Formula  Symmetry  System  Functional  Remark  Result  experiment
Ti4MoN5  #166  uniaxial strain ∥ [0001]: -3%  PBEsol  -  average lateral strain 0.993 %  -
SbIn  #12  -  PBEsol  without LO-TO splitting  highest Γ-point phonon frequency 96 1/cm  SbIn (F-43m): highest zone-centre phonon = 179.5 cm⁻¹ (300 K, THz-TDS and far-FTIR reflectivity)
bcc tantalum metal  -  (001) biaxial strain, ε = +1.5%  PBEsol  -  atomic volume 17.9 Å³/atom  unstrained Ta (Im-3m): volume = 18.01 Å³/atom (diffraction)
Hf2Mo3N5  I4/mmm  -  PBEsol  doubtful  near-Fermi-level density of states (DOS, window half-width ≈ 0.2 eV) 0.480 states/eV per atom  -
WMoCo6  #187  at 5 gigapascals  PBEsol  -  net magnetic moment μ 0.17 μB/atom  -
GaAl3P3As  #25  -  MACE-MPA-0 (machine-learned potential)  -  atomic volume 21.4 Å³/atom  -
WGeSi  #8  -  SevenNet-l3i5 (machine-learned potential)  -  atomic volume 14.5 Å³/atom  -
WSiO4  #216  at 1.5 gigapascals  PBEsol  -  atomic volume 22.0 Å³/atom  -
Hf5MoC4  #164  -  PBE  doubtful: it includes the strain energy of another functional's geometry  ΔEf -0.54 eV per atom  -
In2GaNSb2  #156  -  PET-OMat-S (machine-learned potential)  -  lowest optical-branch frequency at the BZ center (negative for an imaginary mode) 26.44 1/cm  -
In2AlAs3  Cc  -  PBEsol  -  ΔEf -0.27 eV per atom  -
HgS  P3121  at 1 GPa  optB88-vdW  -  calculated energy band gap 0.00 eV  HgS (P3121) at ambient pressure: band gap = 2.1 eV (red form)